## rhombohedral MnCo3Si4 (space group R3)
r²SCAN results
mass per unit volume: 6.61 g/cm^3
formation energy with respect to competing phases: 32 meV/atom
crystal binding energy relative to isolated atoms: 4.93 eV per atom
electronic density of states at the Fermi level N(E_F): 0.07 per eV per atom

## cubic sodium tungstate, temperature: 600, carriers: electrons, doping: 19
r2SCAN+U results
μ_e (AMSET, 600 K, second-best axis): 0.0 cm²/(V s)
fraction of electron scattering due to polar phonons in the pure crystal at 600 K: 77 %
electron POP scattering rate at 600 K (undoped crystal): 145.4 per ps
μ_e (n = 10¹⁹ cm⁻³, 600 K, AMSET): 0.0 cm²/(V s)
electrical conductivity σ calculated with AMSET for 10¹⁹ cm⁻³ electron doping at 600 K: 0.00 S/cm
maximum n-type power factor along the best axis at 600 K (AMSET): 1.0 μW/(cm K²)

## orthorhombic BaRhPb(010) surface (space group Pnma)
r2SCAN+rVV10 results
surface energy per unit area: 0.80 J m-2

## ilmenite-type silver antimonate
MPB, on r2SCAN with the gap of HSE06 results
lower wavelength bound of a waveguide's anomalous-dispersion regime: 853 nm

## triclinic SiAsS (space group P-1)
derived from AMSET without the carriers' screening of phonons (r2SCAN's bands fitted to HSE06's, with spin-orbit coupling), and from the phonons' Boltzmann equation (r2SCAN+rVV10) results
ZT_max (p-type, T = 600 K, κ_ph scaled from 300 K): 0.125

## trigonal GaSiS3 (space group P-31m)
HSE results
calculated E_g: 2.22 eV

## chalcopyrite CuGaS2 (space group I-42d), temperature: 300
Boltzmann equation in the hybrid HSE06 results
HSE06-BTE ⟨κ_l⟩ at 300 K: 9.39 W/mK
lattice thermal conductivity along the least conductive direction at 300 K (BTE, HSE06): 8.99 W/mK
ratio of κ_L along the most conductive direction to that along the least conductive at 300 K (Boltzmann transport, HSE06): 1.13
avg. phonon linewidth/frequency (300 K, BTE, HSE06): 3.26 %
expt.: thermal conductivity = 9.3 W/(m K) (295 K)

## Sr2Zn3Ge (space group Pmm2)
r²SCAN results
mass per unit volume: 4.91 g/cm^3
formation energy with respect to competing phases: 34 meV/atom
crystal binding energy relative to isolated atoms: 2.39 eV per atom
electronic density of states at the Fermi level N(E_F): 0.48 per eV per atom

## orthorhombic HfMoAl (space group Amm2)
r²SCAN results
mass per unit volume: 9.53 g/cm^3
formation energy with respect to competing phases: 11 meV/atom
crystal binding energy relative to isolated atoms: 5.55 eV per atom
electronic density of states at the Fermi level N(E_F): 0.77 per eV per atom

## lacunar spinel GaNb4S8(100) surface
r²SCAN results
surface energy per unit area: 0.40 J m-2

## monoclinic LiTi3O6(10-3) surface (space group C2/m)
r²SCAN results
electron work function: 3.23 eV

## tetragonal ZrZnAl2 (space group P4/mmm)
r²SCAN results
V/N: 16.7 A^3/atom

## tetragonal LaRu2Ge2 (space group I4/mmm)
r2SCAN+rVV10 results
enthalpy of formation: -0.74 eV per atom

## tetragonal Ti4WIr3(001) surface (space group I4/mmm)
r²SCAN results
electron work function: 4.16 eV

## monoclinic Mg2Pt2Ga(001) surface (space group C2/c)
r²SCAN results
electron work function: 3.99 eV

## monoclinic Ag2HgGeTe2Se2 (space group C2)
G0W0@r2SCAN results
G₀W₀ valence-band complexity factor: 1.1
hole mass m_h at the G_0W_0 level (min. over directions): 0.23 m_0
one-shot GW effective mass of holes in the heaviest direction: 0.99 m_0
assured hole complexity factor (G0W0): 1.1
assured valence-band density of states effective mass in the G0W0 approximation: 0.43 m_0